{"formula": "C10H12Cl2CuN4O2", "sg": "P-1", "xc": "DFT-HSE06", "calculated smallest valence-to-conduction band separation at the same k-point [eV]": 3.35}
{"formula": "V2NdK3O8", "sg": "P2_1/m", "xc": "DFT-HSE06", "remark": "4f levels left out", "calculated smallest valence-to-conduction band separation at the same k-point [eV]": 5.27}
{"formula": "V3O5B", "sg": "P2_12_12", "xc": "DFT-HSE06", "calculated smallest valence-to-conduction band separation at the same k-point [eV]": 1.27}
{"formula": "orthorhombic ScLaO3", "sg": "Pnma", "xc": "DFT-HSE06", "calculated smallest valence-to-conduction band separation at the same k-point [eV]": 5.85, "calculated band gap in the presence of spin-orbit coupling [eV]": 5.84, "expt.": "band gap 6.0 eV (onset of optical conductivity)"}
{"formula": "CaK2GeCl6", "sg": "R3", "xc": "DFT-HSE06", "calculated smallest valence-to-conduction band separation at the same k-point [eV]": 4.84, "calculated band gap in the presence of spin-orbit coupling [eV]": 4.80}
{"formula": "Ag2VO6As", "sg": "P-1", "xc": "DFT-HSE06", "calculated smallest valence-to-conduction band separation at the same k-point [eV]": 2.95, "calculated band gap in the presence of spin-orbit coupling [eV]": 2.87}
{"formula": "NaCsSeCl6", "sg": "P312", "xc": "DFT-HSE06", "calculated smallest valence-to-conduction band separation at the same k-point [eV]": 4.04, "calculated band gap in the presence of spin-orbit coupling [eV]": 3.79, "calculated spin-orbit-corrected direct band-gap energy [eV]": 3.88}
{"formula": "ordered TlIn0.5Ga0.5Te2", "sg": "I-42m", "xc": "DFT-HSE06", "calculated smallest valence-to-conduction band separation at the same k-point [eV]": 1.01, "calculated band gap in the presence of spin-orbit coupling [eV]": 0.79, "calculated spin-orbit-corrected direct band-gap energy [eV]": 0.79, "expt.": "TlIn0.5Ga0.5Te2 (alloy, I4/mcm): band gap 0.88 eV (photocurrent spectrum)"}
{"formula": "VRb3TeSe3", "sg": "R3m", "xc": "DFT-HSE06", "calculated smallest valence-to-conduction band separation at the same k-point [eV]": 2.06, "calculated band gap in the presence of spin-orbit coupling [eV]": 1.93, "calculated spin-orbit-corrected direct band-gap energy [eV]": 1.93}
{"formula": "MnH4P2O4", "sg": "R-3", "xc": "DFT-HSE06", "calculated smallest valence-to-conduction band separation at the same k-point [eV]": 5.21}
{"formula": "AlNaB14", "sg": "Imma", "xc": "DFT-HSE06", "calculated smallest valence-to-conduction band separation at the same k-point [eV]": 2.80, "calculated band gap in the presence of spin-orbit coupling [eV]": 2.28}
{"formula": "ordered TiI1.5Br0.5", "sg": "Pmn2_1", "xc": "r2SCAN+U+rVV10", "calculated smallest valence-to-conduction band separation at the same k-point [eV]": 2.18, "calculated band gap in the presence of spin-orbit coupling [eV]": 2.03}